ZnHgSe2 (space group P3m1), -1% biaxial strain parallel to (0001) by PET-MAD-S 1.6 (machine-learned potential) → energy relative to the unstrained cell 1.510 meV/atom, mean in-plane stress, positive in tension -0.936 GPa
NbLaBa2O6 (space group C2/m), -3% biaxial strain in (100), no Poisson relaxation by HSE06@PBE → calculated band gap 5.11 eV
beta-cesium chloride by PBE+D3 → electron effective mass 0.43 m_e
CdZnNb2S7 (space group C2), +1.5% biaxial strain in the (001) plane by DFT-PBEsol (remark: doubtful) → electron effective mass 1.18 m_e
NbW6 (space group C2/m) by PET-OMAD-S (machine-learned potential) → volume 15.9 Å³/atom
Zn6STe5 (space group Cm) by HSE06@PBE → calculated smallest direct gap 1.570 eV
epsilon-indium monoselenide (space group P-6m2) by DFT (LDA) → volume 27.9 Å³/atom
Bi2Mg2Ca (space group P-3m1), +0.5% uniaxial strain parallel to [1-100] by PET-OMat-S (machine-learned potential) → volume 30.9 Å³/atom [measured: unstrained Bi2Mg2Ca (P-3m1): volume 29.76 Å³/atom (diffraction)]